DFT results

- GeSn [I-4m2, no. 119]: r2SCAN meta-GGA cell volume per atom 23.1 A^3/atom
- CdSb2Sn [R3m, no. 160], uniaxial [1-100] strain of -0.75%: MACE-MPA-0 (machine-learned potential) cell volume per atom 35.9 A^3/atom
- Ba2O6PbSn [P4/mmm, no. 123]: DFT (PBE) cell volume per atom 15.6 A^3/atom
- C2WZr [R-3m, no. 166]: MACE-MPA-0 (machine-learned potential) cell volume per atom 11.5 A^3/atom
- Ga3AsSb2 [I-4m2], +1.2% uniaxial strain along [001]: MACE-MPA-0+D3(BJ) (machine-learned potential) cell volume per atom 26.8 A^3/atom
- TiN [P63/mmc]: DFT (PBE) cell volume per atom 9.6 A^3/atom [measured: TiN (Fm-3m): volume = 9.49 Å³/atom (diffraction)]
- Cs2F6MnNa [Fm-3m, no. 225]: PET-OMat-S (machine-learned potential) cell volume per atom 17.5 A^3/atom
- Al2Co8NbTi [R3m, no. 160]: DFT (PBEsol) cell volume per atom 11.8 A^3/atom
- Ge2HfSi2Ti3 [Pm, no. 6], uniaxial [100] strain of +1%: PET-OMAD-S (machine-learned potential) cell volume per atom 15.7 A^3/atom
- Mn6SnBi [P-6m2], -1% biaxial strain in the (11-20) plane: DFT (PBE) cell volume per atom 14.2 A^3/atom
- GeO8Si3 [C2/m, no. 12], uniaxial [001] strain of -1%: DFT (PBEsol) cell volume per atom 8.3 A^3/atom
- As2Ga3P [Imm2, no. 44]: PBEsol+D3(BJ) cell volume per atom 21.6 A^3/atom
- Cs2I6InK [Fm-3m, no. 225], +2.4% isotropic strain within the (001) plane: DFT (PBE) cell volume per atom 50.1 A^3/atom
- RuCuAl12 [Amm2], at 10 GPa: r2SCAN meta-GGA cell volume per atom 14.3 A^3/atom
- AuSbSn8 [C222, no. 21], -0.75% isotropic strain within the (010) plane: DFT (PBEsol) cell volume per atom 26.4 A^3/atom
- rock salt manganese(II) telluride: PET-OMat-S (machine-learned potential) (remark: not the ground state) cell volume per atom 23.9 A^3/atom [measured: volume = 26.73 Å³/atom (diffraction)]
- L10 NiPt [P4/mmm]: vdW-DF cell volume per atom 14.0 A^3/atom
- C2N5Ti6V [R3m, no. 160]: DFT (PBEsol) cell volume per atom 9.3 A^3/atom
- bcc iron [Im-3m, no. 229]: r2SCAN meta-GGA cell volume per atom 11.8 A^3/atom [measured: volume = 11.64 Å³/atom (10 K, diffraction)]
- hcp La [P63/mmc], +1.2% uniaxial strain along [11-20]: DFT (PBEsol) cell volume per atom 34.7 A^3/atom [measured: unstrained La (Fm-3m): volume = 37.03 Å³/atom (diffraction)]
- Fe3Mn [Cmmm, no. 65]: DFT (PBE) cell volume per atom 11.3 A^3/atom
- AlAsGa3P3 [Cm, no. 8], +2.4% isotropic strain within the (001) plane: GFN1-xTB (tight binding) cell volume per atom 22.9 A^3/atom
- CdHgSTe [P3m1, no. 156], uniaxial [0001] strain of +0.5%: PBEsol+D3 cell volume per atom 28.9 A^3/atom
- L10 FeNi: DFT (PBEsol) cell volume per atom 10.8 A^3/atom [measured: volume = 11.49 Å³/atom (diffraction)]
- Ga2La [P6/mmm, no. 191], +1.5% isotropic strain within the (0001) plane: PET-OMat-S (machine-learned potential) cell volume per atom 24.6 A^3/atom [measured: unstrained Ga2La (P6/mmm): volume = 23.72 Å³/atom (293 K, diffraction)]
- BN2Sc [Cm, no. 8], -2% isotropic strain within the (001) plane: DFT (PBE) cell volume per atom 9.5 A^3/atom
- VTa2C3 [P-3m1]: MACE-MPA-0 (machine-learned potential) cell volume per atom 10.5 A^3/atom
- As2SnTe2Ti [Imm2, no. 44]: MACE-MPA-0 (machine-learned potential) cell volume per atom 25.1 A^3/atom
- berndtite (tin(IV) sulfide) [P-3m1, no. 164]: MACE-MPA-0+D3(BJ) (machine-learned potential) cell volume per atom 22.2 A^3/atom
- Hf2O9Pb3Zr [P4/mmm, no. 123]: DFT (PBE) cell volume per atom 14.4 A^3/atom
- GeSi3 [R3m, no. 160]: DFT-LDA cell volume per atom 20.1 A^3/atom
- AgHg2InSe4 [Cm, no. 8]: DFT (PBE) cell volume per atom 29.9 A^3/atom